Simulation summary

When KAg2SbS4 (space group No. 121) is calculated with PBE, the volume per atom is 26.6 A^3/atom. Measurements on it find a volume of 25.01 Å³/atom (diffraction).

We ran HSEsol on spinel Er2CdS4 and found that its volume per atom is 24.1 A^3/atom. As measured, Er2CdS4 (Fd-3m) has a volume of 24.42 Å³/atom (diffraction).

When LiV3O8 (space group P21/m) is calculated with r²SCAN+rVV10, the volume per atom is 11.0 A^3/atom. As measured, it has a volume of 11.48 Å³/atom (diffraction).

We ran PBE+D3 on matlockite-type SrClF (space group P4/nmm) and found that its volume per atom is 19.7 A^3/atom. Experimentally, it has a volume of 19.74 Å³/atom (diffraction).

We ran PBE+D3 on CdCr2S4 thiospinel (remark: D3 may have made this false) and found that its volume per atom is 18.8 A^3/atom. In the lab, it shows a volume of 19.05 Å³/atom (diffraction).

When SmPO4 (space group P21/c) is calculated with PBE+D3, the volume per atom is 11.9 A^3/atom. In experiments on it, the volume is 11.76 Å³/atom (diffraction).

When γ-CuBr (space group No. 216) is calculated with HSEsol, the volume per atom is 22.3 A^3/atom. As measured, it has a volume of 23.09 Å³/atom (diffraction).

We ran BEEF-vdW on Rb5Li6B11O22 (space group No. 5) and found that its volume per atom is 13.0 A^3/atom. Measurements on Rb5Li6B11O22 (C2) find a volume of 12.34 Å³/atom (153 K, diffraction).

When Nd2Ti2O7 (space group P21) is calculated with r²SCAN+D3, the volume per atom is 12.3 A^3/atom. Experiment gives it a volume of 12.26 Å³/atom (293 K, diffraction).

We ran B3LYP on SbF3 (space group No. 40) and found that its volume per atom is 18.5 A^3/atom. Experiment gives it a volume of 16.76 Å³/atom (diffraction).

When chalcopyrite ZnSiP2 (space group No. 122) is calculated with AM05, the volume per atom is 18.8 A^3/atom.

When AlB2-type TbB2 is calculated with r²SCAN, the volume per atom is 12.3 A^3/atom. In the lab, TbB2 (P6/mmm) shows a volume of 12.20 Å³/atom (diffraction).

When defect chalcopyrite ZnIn2Te4 is calculated with LAK, the volume per atom is 36.5 A^3/atom.

We ran PBE on YNiAl (space group No. 189) and found that its volume per atom is 18.3 A^3/atom.

When alpha-CdSO4 is calculated with RPBE, the volume per atom is 14.0 A^3/atom. Experimentally, it has a volume of 12.12 Å³/atom (diffraction).

When K3Cu3Th2S7 (space group No. 63) is calculated with r²SCAN+D4, the volume per atom is 23.2 A^3/atom. As measured, K3Cu3Th2S7 (Pbcn) has a volume of 23.32 Å³/atom (273 K, diffraction).

We ran RPBE on Ag6Mo10O33 (space group No. 2) (remark: it relaxed far from the starting structure) and found that its volume per atom is 20.6 A^3/atom. In the lab, Ag6Mo10O33 (P-1) shows a volume of 13.71 Å³/atom (diffraction).

We ran SCAN on Zn2GeO4 (space group R-3) and found that its volume per atom is 13.3 A^3/atom. Experiment gives Zn2GeO4 (R-3) a volume of 13.41 Å³/atom (diffraction).

When chalcopyrite LiInTe2 is calculated with HSEsol, the volume per atom is 32.1 A^3/atom.

When tetragonal Heusler Rh2FeSn is calculated with HSE06+D3, the volume per atom is 14.3 A^3/atom.

When EuIr2Si2 (space group No. 139) is calculated with LDA, the volume per atom is 16.3 A^3/atom. When it is measured, the volume is 16.78 Å³/atom (diffraction).

We ran revPBE+D3 on Fe2As (space group No. 129) and found that its volume per atom is 12.1 A^3/atom. Measurements on it find a volume of 13.10 Å³/atom (diffraction).

We ran r²SCAN+D4 on LaPdBi (space group F-43m) and found that its volume per atom is 27.4 A^3/atom.

We ran revPBE on zinc-blende AlP (space group No. 216) and found that its volume per atom is 21.2 A^3/atom.